First-principles data

SrCa2NAs (P4/mmm), on the lattice of SrCa2NSb by HSE06 → lowest zone-center optical phonon frequency (negative if imaginary) -25.46 cm⁻¹
Na2Hf2O5 (C2/m), +0.75% uniaxial strain along [100] by PBEsol → total (electronic + ionic) dielectric constant 8.9
Na2GeTeO6 (R-3, no. 148) by PBEsol → C13 78.83 GPa, C33 273.1 GPa, C44 67.20 GPa, ν (Hill average) 0.265, vL (polycrystal) 7.048 km s⁻¹, transverse wave speed cT in a polycrystalline solid 3.986 km s⁻¹
wurtzite GaAs, strained +2.25% in shear between [0001] and [11-20] by HSE06 → mean nearest-neighbor separation 2.452 Å, d_min(Ga–first shell) 2.452 Å, longest Ga bond length in the first coordination shell 2.469 Å
SrAgAuGe2 (I-4m2) by PET-OMat-S (machine-learned potential) → ΔHf -0.43 eV/atom
Cd6Hg2Se5Te3 (P3m1, no. 156) by PET-OMat-S+D3(BJ) (machine-learned potential) → lowest zone-center optical phonon frequency (negative if imaginary) 12.45 cm⁻¹
Nb5Ru (P4/mmm, no. 123), uniaxially strained by +0.8% along [100] by PBEsol → volume 16.8 Å³ per atom
VTe2 (P-3m1, no. 164) by BEEF-vdW (remark: doubtful: it relaxed to a cell whose proportions differ from the given one's by over 8%; without LO-TO splitting) → highest-frequency Γ mode without LO–TO splitting 260 cm⁻¹
Ti2IrGe5 (C222, no. 21) by TM → calculated Eg 0.00 eV
GeSe (R-3m, no. 166), strained +3.6% in shear between [1-100] and [11-20] by vdW-DF3-opt2 (remark: without LO-TO splitting) → highest-frequency Γ mode without LO–TO splitting 248 cm⁻¹ [experimental value: unstrained GeSe (gamma, hexagonal layered, P63mc): highest zone-centre phonon 269 cm⁻¹ (Raman spectroscopy)]
In2GeTe (I-42d, no. 122) by PBEsol → lowest zone-center optical phonon frequency (negative if imaginary) 37.18 cm⁻¹
InAl4NAs4 (Imm2) by optB88-vdW → volume 21.3 Å³ per atom
In2Al3As3Sb2 (Imm2) by PBEsol → electron effective mass 0.05 m₀
CaNb2O6 (C2/m, no. 12) by HSE06 → bulk elastic modulus 102 GPa
MgCdS2 (R3m, no. 160), +1% [0001] uniaxial strain, lateral dimensions fixed by evGW0@r2SCAN → calculated minimum direct energy gap 3.427 eV
GeCl3 (R-3, no. 148) by rVV10 → volume 29.5 Å³ per atom
AlBN2 (R3m, no. 160) by r2SCAN (remark: doubtful) → κL along the c axis at 300 K 34.55 W m⁻¹ K⁻¹
Ba3Hg2Cd2As4 (P-3m1, no. 164) by MVS → DOS within ~0.4 eV of EF 0.370 states/eV per atom
Mg4Sc4ZnAg (Cmmm) by PBEsol (remark: doubtful: it relaxed to a cell whose proportions differ from the given one's by over 8%) → bulk elastic modulus 54 GPa
ZnHg3S3Se (R3m) by PBEsol → C44 15.45 GPa, ν (Hill average) 0.370, vL (polycrystal) 3.412 km s⁻¹, transverse wave speed cT in a polycrystalline solid 1.552 km s⁻¹, Debye temperature from elastic constants 178.9 K
La4Cu2LiZnSi4 (Imm2) by r2SCAN → crystallographic density Dx 5.413 g/cm3, mean nearest-neighbor separation 2.701 Å, cell length a 4.288 Å, cell length b 16.66 Å, c-axis length 7.449 Å, average nearest-neighbor distance around Zn (CN = 3) 2.453 Å
PdAl4Si (P4/mmm, no. 123) by SCAN+rVV10 → volume 17.1 Å³ per atom
La2Rh4NiPdB2 (I4/mmm) by WC → volume 15.1 Å³ per atom
LaRh2PtB (P4/mmm, no. 123) by LDA → DOS within ~0.4 eV of EF 0.234 states/eV per atom